Simulation summary

Crystal; Space group; System; Method; Remark; Result; observed
ordered Ga₀.₅Al₀.₅N; -; (11-20) film, about 8 Å thick, with B for the outermost Ga; DFT (PBEsol); -; IP 5.4 eV; -
rock-salt MgS; Fm-3m; (001) surface, 10.4 Å film; DFT (PBE); -; IP 5.6 eV; -
PtRh; No. 166; (112̄0) face, 5.5 Å film; DFT (PBEsol); -; surface energy γ 2.6 J m-2; -
ZnTi₂; -; (001) film, about 11 Å thick, with Hf for the outermost Ti; DFT (PBEsol); -; magnetic moment 0.1 Bohr magnetons per atom; -
HfZrN2; P-6m2; -; MACE-MPA-0 (machine-learned potential); -; "Hill shear modulus 150.2 GPa; aggregate Young's modulus Y (VRH) 375.0 GPa; elastic constant C11 462.8 GPa; elastic constant C12 138.9 GPa; elastic constant C13 131.9 GPa; elastic constant C33 507.3 GPa"; -
Mo₂TiSiC₄; No. 156; Ta_Mo (site 4 of 4), 8.33% Ta; r2SCAN meta-GGA; -; electronic DOS in a window of about ±0.4 eV centered on the Fermi energy 0.462 states/eV per atom; -
ordered MoS₀.₅Se₁.₅; No. 187; -; PBE+D3(BJ); -; "calculated widest DOS gap near the Fermi level EF 0.368 eV; calculated occupied-unoccupied gap 0.368 eV"; -
Ga₃NAs₂; No. 156; -; DFT-LDA; -; "length of lattice vector a 3.711 Å; cell parameter along the c axis 9.185 Å; volumetric mass density 5.656 g/cm^3; average nearest-neighbor distance 2.183 Å; closest atom–atom distance 1.926 Å"; -
HgNi₂Si; No. 123; (110) face, 4.0 Å film; DFT (PBE); -; electronic DOS in a window of about ±0.2 eV centered on the Fermi energy 0.621 states/eV per atom; -
AlBN₂; No. 26; Si_B, 1 in 16; PBE+D4; doubtful: it includes the strain energy of another functional's geometry; substitution energy 1.5 eV; -
ordered TiSi₀.₅Ge₀.₅; -; (010) film, about 7 Å thick (on the ordered crystal's own axes), with Pt for the outermost Ge; DFT (PBEsol); doubtful; electronic DOS in a window of about ±0.2 eV centered on the Fermi energy 0.913 states/eV per atom; -
rutile VO₂; No. 136; (100) face, 11.4 Å film; PBE+U; doubtful: it includes the strain energy of another functional's geometry; surface energy γ 0.6 J m-2; -
MoSnS₄; No. 187; Bi_Sn, under -2% of biaxial strain in the (0001) plane, 1 in 4; PBE0; doubtful; "net magnetic moment of the simulation cell (spin only) 0.000 μB; largest on-site spin moment 0.000 μB"; -
Bi₄Se₄I₃Br; No. 6; -; HSE06 hybrid DFT; -; calculated VBM–CBM gap 2.2 eV; -
β-Si₃N₄; -; (0001) face, 4.4 Å film; DFT (PBEsol); doubtful: it includes the strain energy of another functional's geometry; surface energy γ 3.0 J m-2; Si3N4 (phase not stated): mean surface energy = 1.8 J/m² (clean powder)
hexagonal La₂O₂S; No. 164; (112̄0) face, 8.0 Å film; DFT (PBEsol); -; IP 4.2 eV; -
β-TaNO; -; (001) face, 10.3 Å film; DFT (PBEsol); doubtful: it includes the strain energy of another functional's geometry; surface energy γ 1.9 J m-2; -
Ge3SSeTe; Cm; (010) surface, 8.0 Å film; DFT (PBE); -; "average nearest-neighbor distance 2.553 Å; z_max − z_min of the slab's atomic positions 6.677 Å; closest atom–atom distance 2.342 Å"; -
NiCo2Si6; P-3m1; -; BLYP; -; calculated VBM–CBM gap 0.0 eV; -
Zn₂MgO₃; No. 186; neutral Zn_Mg, 48-atom cell, from the pure elements; DFT (PBE); doubtful: it includes the strain energy of another functional's geometry; formation enthalpy 2.5 eV; -
AlGa₂P₃; No. 2; neutral Alᵢ, 24-atom cell, from the pure elements; MACE-MPA-0+D3(BJ) (machine-learned potential); -; formation enthalpy 1.2 eV; -
HfS₃; -; sheet; DFT (PBEsol); -; CBM depth below vacuum 4.9 eV; -
R-Nb₂O₅; -; (110) face, 7.3 Å film; LAK; -; IP 7.1 eV; Nb2O5 (phase not stated): ionisation energy = 7.79 eV
MoNbSe₄; No. 8; sheet, 1 layer; r2SCAN+D3(BJ); -; heat of formation -0.8 eV/atom; -
CsI; No. 225; (001) face, 15.3 Å film; DFT (PBEsol); -; "average nearest-neighbor distance 3.790 Å; z_max − z_min of the slab's atomic positions 11.45 Å; closest atom–atom distance 3.776 Å"; -
monoclinic ZrO₂; No. 14; (010) face, 7.9 Å film; r2SCAN meta-GGA; -; calculated VBM–CBM gap 2.6 eV; bulk ZrO2 (P21/c): band gap = 5.5 eV
PdNb2S3Se3; Cm; sheet, 2 layers; PBE+D3(BJ); -; "average nearest-neighbor distance 2.460 Å; thickness d from the bottommost to the topmost atom 9.736 Å; average interlayer spacing 5.936 Å"; -
orthorhombic Bi₂Se₃; No. 62; (001) face, 22.9 Å film; LAK; -; IP 5.7 eV; -
AlNaSi; No. 129; (100) face, 8.2 Å film; PBE+D3(BJ); doubtful: the gap is so narrow that the bands may be crossed or inverted; calculated VBM–CBM gap 0.1 eV; bulk AlNaSi (P4/nmm): band gap = 0 eV (a metal, no gap)
Ga₂AlInO₆; No. 146; -; SevenNet-l3i5 (machine-learned potential); -; atomic volume 10 Å^3/atom; -
Ta₃CN₂; No. 38; -; r2SCAN meta-GGA; -; electronic DOS in a window of about ±0.2 eV centered on the Fermi energy 0.209 states/eV per atom; -
NbTiCN; No. 160; Cl_C, 25% Cl; r2SCAN meta-GGA; -; "length of lattice vector a 3.149 Å; cell parameter along the c axis 15.54 Å; average bond length at the dopant site (6 nearest neighbors) 2.434 Å; ΔV/V (per-atom volumes) 6.690 %"; -